BaCu2S2 (I4/mmm), -2% uniaxial strain along [100] / DFT-PBEsol / calculated direct gap E_g,dir: 0.302 eV; vs lab value: unstrained BaCu2S2 (α, Pnma): band gap 2.3 eV
GeN₈Si₅ (#6), (010) biaxial strain, ε_∥ = +1%, ε_⊥ = 0 / HSE06@PBE / calculated direct gap E_g,dir: 5.584 eV
WMo3Te8 (Pmm2) / GLLB-SC / calculated direct gap E_g,dir: 1.189 eV
GaN₃ScY (#156), constrained to the YScAlN₃ lattice / DFT-HSE06 / calculated direct gap E_g,dir: 2.864 eV
AlGaMg₃O₆ (#160) / PBE0 / calculated direct gap E_g,dir: 5.562 eV
HgS₂Se₂Zn₃ (#8), -0.75% [100] uniaxial strain / DFT-PBEsol / calculated direct gap E_g,dir: 0.451 eV
rutile germanium oxide / HSEsol / calculated direct gap E_g,dir: 3.462 eV; vs lab value: band gap 4.68 eV (rutile)
MgO₂Sn (#99) / DFT (LDA) / calculated direct gap E_g,dir: 1.994 eV
Sr2TiPbO6 (P4/mmm), at 3 GPa / DFT-PBE (remark: doubtful) / calculated direct gap E_g,dir: 0.989 eV
strontium hafnium oxide (SrHfO₃) (#127) / PBE0@PBE / calculated direct gap E_g,dir: 6.371 eV; vs lab value: SrHfO3 (Pnma): band gap 6.1 eV (film, spectroscopic ellipsometry)
CsCu2I3 (Cmcm), +1.5% biaxial strain in the (010) plane / DFT-PBEsol / calculated direct gap E_g,dir: 2.112 eV
In3GaScN5 (R3m) / BLYP / calculated direct gap E_g,dir: 0.456 eV